DFT results

| formula | space group | case | experiment | theory | remark | result |
|---|---|---|---|---|---|---|
| TiSiC2 | P3m1 | - | - | DFT-r2SCAN | - | computed direct band gap 1.323 eV |
| ordered HfGe0.5Sn0.5 | R3m | - | - | DFT-PBE | - | ΔH_f 0.08 eV atom⁻¹ |
| PbZn5STe5 | P3m1 | - | - | DFT (LDA) | - | volume per atom 27.6 A^3/atom |
| GaAl3PAs3 | R3m | -1% biaxial strain in the (0001) plane | - | DFT-PBE | - | volume per atom 22.5 A^3/atom |
| TePF | P-6m2 | - | - | r2SCAN+rVV10 | - | D(E) averaged from about 0.2 eV below to about 0.2 eV above E_F 0.386 states/eV per atom |
| PbSi5 | P3m1 | - | - | DFT-PBEsol | - | lowest zone-center optical phonon frequency (negative if imaginary) 51.04 cm^-1 |
| LiNa2CuTe2 | P-6m2 | - | - | DFT-PBEsol | doubtful | harmonic mean of the directional hole effective masses 0.173 m_0 |
| ordered Ta0.5Nb0.5P | Pmm2 | - | - | DFT-PBEsol | - | computed band-gap energy 0.00 eV |
| ordered Sn0.25Ge0.75O | Pm | - | - | rev-vdW-DF2 | - | theoretical density 4.966 g cm⁻³; average nearest-neighbor distance ⟨d_NN⟩ 1.959 Å; cell length a 4.640 Å; b lattice parameter 3.145 Å; length of lattice vector c 9.181 Å; lattice angle β of the conventional cell 90.70 ° |
| MnFe2PdNi2 | Cm | +2.4% biaxial strain in the (001) plane | - | DFT (LDA) | - | computed band-gap energy 0.00 eV |
| Si3C2 | Cm | - | - | DFT-PBEsol | - | D(E) averaged from about 0.2 eV below to about 0.2 eV above E_F 0.153 states/eV per atom |
| CdSTe4 | Pmn21 | - | - | DFT-PBEsol | - | ΔH_f 0.08 eV atom⁻¹ |
| Pb2SnTiO6 | Amm2 | +1% biaxial strain in the (001) plane | - | DFT-PBEsol | - | computed direct band gap 2.208 eV |
| YSbSe3 | Immm | - | - | MACE-MPA-0 (machine-learned potential) | doubtful: it relaxed to a cell whose proportions differ from the given one's by over 8% | volume per atom 29.4 A^3/atom |
| MgCdHF3 | Cmcm | - | - | DFT-PBEsol | - | computed direct band gap 4.479 eV |
| Cu2AuAg | Pmm2 | - | - | DFT-PBEsol | - | D(E) averaged from about 0.2 eV below to about 0.2 eV above E_F 0.283 states/eV per atom |
| Hf2VN3 | P2/m | +1.2% biaxial strain in the (001) plane | - | DFT-PBEsol | - | volume per atom 10.8 A^3/atom |
| Ni6GeSi5 | Pmm2 | - | - | DFT-PBE | - | D(E) averaged from about 0.4 eV below to about 0.4 eV above E_F 0.282 states/eV per atom |
| CaNb2O6 | Pbcn | - | - | PBE0@PBE | - | computed band-gap energy 6.43 eV |
| AgCu3As4S4 | Pm | - | - | PET-OMat-S (machine-learned potential) | - | incompressibility 61 GPa |
| ordered Sc0.8In0.2N | Immm | -1.2% uniaxial strain along [001] | - | DFT-PBEsol | - | volume per atom 11.3 A^3/atom |
| Pb2SSe | P4/mmm | - | PbS0.5Se0.5 (alloy, Fm-3m): band gap = 0.33 eV (300 K) | LAK | - | computed band-gap energy 1.06 eV |
| Fe6PtNi | P4/mmm | -2.25% biaxial strain in the (110) plane, other dimensions held | - | DFT (LDA) | - | D(E) averaged from about 0.2 eV below to about 0.2 eV above E_F 1.163 states/eV per atom; spin polarization around the Fermi energy -41.63 %; largest local magnetic moment (spin contribution) 2.562 μB |
| GaBSb2 | R3m | on the lattice of InBSb2 | - | DFT-PBE | doubtful | D(E) averaged from about 0.2 eV below to about 0.2 eV above E_F 0.096 states/eV per atom |
| rock-salt ZnO | Fm-3m | +1% biaxial strain in the (111) plane | unstrained ZnO (phase not stated): band gap = 3.4 eV (bulk, experimental value) | PBE0@PBE | - | computed band-gap energy 3.08 eV |
| Sc2CuO4 | R3m | - | - | DFT (LDA) | - | D(E) averaged from about 0.2 eV below to about 0.2 eV above E_F 0.758 states/eV per atom; largest local magnetic moment (spin contribution) 0.000 μB |
| CuMnO3 | R-3 | - | - | DFT-r2SCAN | - | magnetic moment 0.40 μ_B/atom |
| RuAsP | Pmn21 | - | - | DFT-PBEsol | - | incompressibility 187 GPa |
| MgCu2-type ZrZn2 | - | -3% uniaxial strain along [001], other dimensions held | - | optB88-vdW | - | D(E) averaged from about 0.2 eV below to about 0.2 eV above E_F 1.203 states/eV per atom; energy relative to the unstrained structure 10.08 meV per atom; uniaxial stress (tension positive) -7.114 GPa |
| Ni3Cu3Sn2 | R3m | at 20 GPa | - | rev-vdW-DF2 | - | D(E) averaged from about 0.2 eV below to about 0.2 eV above E_F 0.401 states/eV per atom |
| ZrSn3S8 | R-3m | - | - | PET-OMAD-S (machine-learned potential) | without LO-TO splitting | ω_max(Γ) 322 cm^-1 |
| rock-salt AgCl | Fm-3m | - | band gap = 3.2 eV (indirect) | HSE06@PBE | - | computed band-gap energy 2.37 eV |